Calculated properties

1. MnBGe in P21/m: DFT-LDA N(E) within ~0.2 eV of E_F 0.262 states/eV per atom
2. TiRh3 in Pm-3m, +3.6% biaxial strain in the (110) plane: MACE-MPA-0 (machine-learned potential) volume 15.1 Å³ per atom [experimental value: unstrained TiRh3 (Pm-3m): volume 13.96 Å³/atom (diffraction)]
3. ZrPtGe in Pnma, +0.5% biaxial strain in the (001) plane: AM05 N(E) within ~0.4 eV of E_F 0.302 states/eV per atom
4. Cu2B2S3Se in Pc: HSE06 hybrid DFT heat of formation -0.39 eV/atom
5. Cr4Sn in I4/m: DFT-LDA N(E) within ~0.2 eV of E_F 0.574 states/eV per atom
6. PtCo2Pd in P3m1: HSE06 hybrid DFT N(E) within ~0.2 eV of E_F 0.464 states/eV per atom, DOS spin polarization near E_F -44.37 %, maximum local spin moment 2.275 Bohr magnetons
7. In3Ga3PSb5 in Pmm2: r2SCAN meta-GGA N(E) within ~0.4 eV of E_F 0.374 states/eV per atom
8. AgBiTe2 in I-42d: DFT (PBEsol) (remark: doubtful) electron effective mass 0.62 mₑ
9. InScZnO4 in R3m, -1% biaxial strain in the (0001) plane: r2SCAN meta-GGA a 3.378 Å, c-axis lattice parameter 26.67 Å, density 5.467 g/cc, mean nearest-neighbor separation 2.027 Å, shortest Zn–neighbor distance in the first coordination shell 1.971 Å, longest Zn–neighbour distance in the first coordination sphere 2.029 Å
10. NbW8 in I4/mmm: DFT (PBEsol) N(E) within ~0.2 eV of E_F 0.406 states/eV per atom
11. monoclinic BaBiO3 in C2/m, at 6 GPa: HSE06 hybrid DFT calculated E_g^dir 2.103 eV
12. FeSi5 in I4/mcm: PBEsol+DMFT largest persistent d-electron local moment in the paramagnet 0.103 Bohr magnetons, maximum instantaneous local moment of a d shell 1.606 Bohr magnetons, mass enhancement m*/m 1.098
13. MoSn4S10 in P-3m1: rMS-RPBEl (remark: doubtful: it includes the strain energy of another functional's geometry) heat of formation -0.26 eV/atom
14. BaLaP2O8 in P-3m1: HSE06 hybrid DFT calculated bandgap 0.00 eV
15. NaGaCl3Br in Cm, -2.4% uniaxial strain along [010]: evGW0@r²SCAN calculated bandgap 7.38 eV
16. La2IrIn8 in P4/mmm, +2% uniaxial strain along [110], other dimensions held: r2SCAN meta-GGA mean nearest-neighbor separation 3.094 Å, shortest In–neighbor distance in the first coordination shell 2.801 Å, longest In–neighbour distance in the first coordination sphere 3.413 Å
17. Ru3CoAgAl4 in Fmm2, +3.6% biaxial strain in the (001) plane: SOGGA11 magnetic moment 0.25 μB per atom
18. V4Co5Sb5 in I-4: WC (remark: doubtful: it includes the strain energy of another functional's geometry) heat of formation -0.18 eV/atom
19. ZrRuCoGe in F-43m: r2SCAN meta-GGA volume 14.7 Å³ per atom
20. Mn3B4 in Immm: DFT (PBEsol) longest B–neighbour distance in the first coordination sphere 1.757 Å
21. InAlPSb in Pmc21: MS2 orientationally averaged effective hole mass (harmonic average) 0.271 mₑ
22. BaIrGa2 in R-3m: BEEF-vdW N(E) within ~0.2 eV of E_F 0.716 states/eV per atom, average band velocity magnitude at E_F 5.089 10⁵ m/s
23. PbZn4SSe4 in R3m: HSE06 hybrid DFT N(E) within ~0.2 eV of E_F 0.045 states/eV per atom
24. Mg3Cd2ZnSe6 in P-4m2: BEEF-vdW orientationally averaged effective hole mass (harmonic average) 0.383 mₑ
25. Zn3CuO in Pm-3m: PBEsol+SOC N(E) within ~0.2 eV of E_F 0.265 states/eV per atom
26. Co3Ni2Cu2 in R3m, at 6 GPa: r2SCAN meta-GGA magnetic moment 0.96 μB per atom
27. RbFeO6I in P312: HLE17 maximum local spin moment 2.021 Bohr magnetons
28. CsCl-type SrO, at 10 GPa: r²SCANh calculated bandgap 4.09 eV [experimental value: SrO (Fm-3m) at ambient pressure: band gap 5.7 eV]
29. Y3IrAl3SnGe in P-6, -0.75% uniaxial strain along [11-20]: HSE06 hybrid DFT N(E) within ~0.2 eV of E_F 0.203 states/eV per atom, energy difference ΔE with respect to the unstrained lattice 0.470 meV/atom, tension-positive uniaxial stress -1.022 GPa
30. Sc2CoAs in Amm2, -2.4% biaxial strain in the (010) plane: r2SCAN meta-GGA longest As–neighbour distance in the first coordination sphere 2.778 Å, out-of-plane strain ε_⊥ for the (010) orientation 2.714 %
31. Sc5Tl3 in P4/mmm: TM (remark: doubtful: it includes the strain energy of another functional's geometry) heat of formation -0.26 eV/atom
32. CoFe2Se4 in C2/m: optB88-vdW (remark: doubtful: it includes the strain energy of another functional's geometry) heat of formation -0.26 eV/atom